## NaMgSb [P4/nmm]
r²SCAN+rVV10 results
atomic volume: 26.9 Å3/atom
observed: volume = 27.57 Å³/atom (diffraction)

## CuSc5Se4 [I4/m]
r²SCAN+rVV10 results
atomic volume: 19.9 Å3/atom

## Ca4LaTe5 [R-3m]
r²SCAN+rVV10 results
atomic volume: 32.2 Å3/atom

## CdAlBiTe [Pmn21]
r²SCAN results
atomic volume: 33.5 Å3/atom

## Ca2SiB2O7 [P-421m]
r²SCAN results
atomic volume: 10.1 Å3/atom
observed: volume = 10.19 Å³/atom (diffraction)

## Ge (germanium)
DFT-LDA results
atomic volume: 22.2 Å3/atom
observed: volume = 22.63 Å³/atom (diffraction)

## TaNb2O6 [P42/mnm]
r²SCAN results
atomic volume: 11.9 Å3/atom

## Al32C [Pm-3m], no spin
r²SCAN results
atomic volume: 15.6 Å3/atom